{"formula": "ThFe2Al10", "sg": "No. 63", "xc": "r2SCAN meta-GGA", "bulk elastic modulus [GPa]": 101}
{"formula": "Bi2Te3O8(TeO3)", "sg": "P21/c", "xc": "r2SCAN+rVV10", "shear modulus μ [GPa]": 29, "E-modulus [GPa]": 73}
{"formula": "CuAlS2", "sg": "No. 166", "xc": "HSE06 hybrid DFT", "volume [Å^3/atom]": 18.6, "experiment": "CuAlS2 (I-42d): volume = 18.57 Å³/atom (diffraction)"}
{"formula": "FeCoB(130) slab", "sg": "No. 69", "xc": "r2SCAN meta-GGA", "surface energy per unit area [J/m²]": 2.71}
{"formula": "Be2Ge2Sb3P", "sg": "No. 5", "xc": "evGW0 from r2SCAN", "E_g^dir (evGW₀) [eV]": 1.10}
{"formula": "BaNb8O14", "sg": "Pbam", "xc": "Boltzmann equation in r2SCAN", "fractional contribution of intermode tunnelling to κ_ph at room temperature from the phonon Boltzmann equation in r2SCAN [%]": 6.85, "ratio of maximum to minimum directional lattice thermal conductivity at room temperature from the Boltzmann transport equation with the r2SCAN functional": 1.46, "minimum over directions of the lattice thermal conductivity κ_l at room temperature from r2SCAN Boltzmann transport [W/m·K]": 5.38, "average phonon linewidth-to-frequency ratio at room temperature from the Boltzmann transport equation with r2SCAN [%]": 1.25, "mean phonon thermal conductivity at room temperature calculated with the r2SCAN functional [W/m·K]": 6.52}
{"formula": "Co7Pd6", "sg": "No. 166", "xc": "r2SCAN meta-GGA", "ΔH_f [eV/atom]": -0.02}
{"formula": "Ca2Ag5", "sg": "No. 72", "xc": "revTPSS", "calculated density [g cm⁻³]": 6.96, "D(E_F) [per eV per atom]": 0.40}
{"formula": "tetragonal Nb3Si(120) slab", "xc": "r2SCAN meta-GGA", "surface energy per unit area [J/m²]": 2.45}
{"formula": "Ca3MoO6", "sg": "No. 14", "xc": "r2SCAN+rVV10", "magnetization M [μB per atom]": 0.00}
{"formula": "CaLaCrTiO6", "sg": "No. 7", "xc": "r2SCAN meta-GGA", "min. optical phonon freq. (Γ point) [1/cm]": 92}
{"formula": "Bi2FeGaO6", "sg": "R3", "xc": "r2SCAN+U", "theoretical E_g (direct) [eV]": 2.59, "theoretical energy gap including spin-orbit interaction [eV]": 2.46}
{"formula": "In3GeO6", "sg": "No. 36", "xc": "HSE06 hybrid DFT", "MFP below which phonons contribute 50% of κ_lat at room temperature (HSE06, BTE) [nm]": 24.2, "proportion of heat-carrying phonon scattering due to 4-phonon interactions at room temperature (Peierls-Boltzmann equation, HSE06 hybrid functional) [%]": 5.0, "HSE06 isotope effect P = κ_pure/κ_nat − 1 on the lattice thermal conductivity at room temperature [%]": 0.1}
{"formula": "Sc3Al5O12", "sg": "Ia-3d", "xc": "PBE0", "magnetization M [μB per atom]": 0.00}
{"formula": "ordered Hg0.75Cd0.25Te", "sg": "No. 215", "case": "temperature: 300", "xc": "HSE06 hybrid DFT", "remark": "k-mesh untested", "largest eigenvalue of the κ_l tensor at room temperature (HSE06 + BTE) [W/m·K]": 1.11, "Tr(κ_L)/3 of the isotope-pure crystal at room temperature from the phonon Boltzmann equation with HSE06 [W/m·K]": 1.11, "lattice thermal conductivity κ_a at room temperature (Boltzmann transport, HSE06 hybrid functional) [W/m·K]": 1.11, "κ_L along b at room temperature (BTE, HSE06) [W/m·K]": 1.11, "lattice thermal conductivity along the c axis at room temperature (BTE, HSE06) [W/m·K]": 1.11}
{"formula": "ordered CdSe0.2S0.8", "sg": "No. 4", "xc": "r2SCAN+rVV10", "shear modulus μ [GPa]": 15, "E-modulus [GPa]": 43}
{"formula": "ZrTi3In2N2", "sg": "No. 156", "xc": "r2SCAN meta-GGA", "volume [Å^3/atom]": 15.1}
{"formula": "TlAsF6", "sg": "R-3", "xc": "HSE06 hybrid DFT", "theoretical bandgap energy [eV]": 6.00}
{"formula": "Ti3O", "sg": "P-31c", "xc": "DFT (PBEsol)", "phonon contribution to the resistivity at room temperature along the best-conducting axis [μΩ cm]": 61.95, "resistivity anisotropy ρ_max/ρ_min": 4.18, "electron-phonon resistivity at 77 K in the Ziman approximation [μΩ cm]": 12.93, "phonon-limited (1/ρ)(dρ/dT) at room temperature [% per K]": 0.397, "electron momentum relaxation time at room temperature (Drude model) [fs]": 14.1, "Drude plasma frequency ω_p from PBEsol [eV]": 1.66}
{"formula": "NaGaTe2", "sg": "No. 140", "xc": "r2SCAN meta-GGA", "volume [Å^3/atom]": 29.1}
{"formula": "chalcopyrite BeSiAs2", "sg": "I-42d", "xc": "r2SCAN meta-GGA", "highest principal lattice thermal conductivity (LTC) at room temperature from an r2SCAN phonon BTE calculation [W/m·K]": 124.89, "lattice thermal conductivity enhancement on isotopic purification at room temperature (r2SCAN) [%]": 1.0}
{"formula": "TiVGaN", "sg": "No. 186", "case": "non-spin-polarized", "xc": "r2SCAN meta-GGA", "ΔH_f [eV/atom]": -1.09}
{"formula": "Sb4O5I2", "sg": "No. 14", "xc": "DD-r2SCANH with spin-orbit coupling", "offset of the lowest direct gap above the band gap computed with DD-r²SCANH [eV]": 0.40}
{"formula": "CaSnO3", "sg": "No. 148", "xc": "r2SCAN+rVV10", "κ_L along a at room temperature (BTE, r2SCAN) [W/m·K]": 14.62, "lattice thermal conductivity along the b axis at room temperature (BTE, r2SCAN) [W/m·K]": 14.62, "κ_ph ∥ c (300 K, BTE, r2SCAN) [W/m·K]": 10.16, "mean free path above which phonons carry half of the heat at room temperature (Boltzmann transport, r²SCAN) [nm]": 80.2, "isotropic average of the lattice thermal conductivity tensor at room temperature without isotopic disorder (phonon Boltzmann equation, r2SCAN meta-GGA) [W/m·K]": 13.34, "four-phonon contribution to the total scattering rate of heat-carrying phonons at room temperature (BTE, r2SCAN) [%]": 3.1, "experiment": "CaSnO3 (Pnma): thermal conductivity = 0.03 W/(cm K), or 3 W/(m K) (337.4 K, specimen density 5.08 g/cm3, 0.57% water absorption, second run), thermal conductivity = 0.0327 W/(cm K) (318.7 K, specimen density 5.08 g/cm3, 0.57% water absorption)"}
{"formula": "SrSc2Te4", "sg": "Pnma", "xc": "r2SCANh", "ΔH_f [eV/atom]": -1.67}
{"formula": "orthorhombic HoNiO3", "xc": "r2SCAN meta-GGA", "middle principal plasma frequency normalised by the highest": 0.98, "solar absorptance α_s (flat surface) [%]": 72, "luminous transmittance in daylight (10 nm film) [%]": 60, "quasi-static Q_LSPR (−ε_1/ε_2) at 633 nm": 0.00, "R at 633 nm [%]": 21, "ΔR between polarizations at 633 nm [points]": 4}
{"formula": "HfTi2C(100) slab", "sg": "No. 65", "xc": "r2SCAN meta-GGA", "electron work function [eV]": 4.06}
{"formula": "Ca3Pb2Ga2SiO12", "sg": "No. 142", "case": "temperature: 300, mass of: Pb, mass: 118.7", "xc": "Boltzmann equation in r2SCAN, with Pb's mass set to 118.7", "directionally averaged κ_L at room temperature from the r2SCAN phonon BTE with one element's mass altered [W/m·K]": 3.91, "phonon thermal conductivity κ_ph in the highest-κ direction at room temperature, from the Boltzmann equation with r2SCAN and a modified mass for one element [W/m·K]": 4.40, "lattice thermal conductivity along the least conductive direction at room temperature (BTE, r2SCAN, one element's atomic mass modified) [W/m·K]": 3.66, "ratio of maximum to minimum directional lattice thermal conductivity at room temperature from the Boltzmann transport equation with r2SCAN and an altered atomic mass for one element": 1.20, "isotopically pure average lattice thermal conductivity at room temperature (r2SCAN, BTE, one element's mass changed) [W/m·K]": 3.92, "average frequency-normalised phonon broadening at room temperature from Boltzmann transport in r2SCAN with a modified mass for one element [%]": 1.61}
{"formula": "Ba2La2O5(100) slab", "sg": "No. 64", "xc": "r2SCAN meta-GGA", "ionization energy [eV]": 2.43}
{"formula": "LaYO2(O2)", "sg": "Cm", "xc": "first-order quasi-harmonic phonons in HSE06 (with r2SCAN's k-mesh correction)", "vibrationally corrected HSE06 volume V at room temperature [Å^3/atom]": 14.23, "degree of cancellation of the positive part of the thermal expansion by negative-γ phonon modes at room temperature with the HSE06 hybrid functional [%]": 0.00}
{"formula": "ZrNbSi", "sg": "Pnma", "xc": "r2SCAN with the coupling to phonons", "Sommerfeld coefficient γ (r2SCAN, SOC-corrected where applicable) [mJ/(mol K²)]": 5.43}
{"formula": "GaPSe2S2", "sg": "P222", "xc": "BSE on r2SCAN", "X-ray linear dichroism (XLD) at the sulfur K edge [Mb]": 0.56, "Bethe-Salpeter exciton binding energy E_b of the first S 1s absorption peak [eV]": 1.8}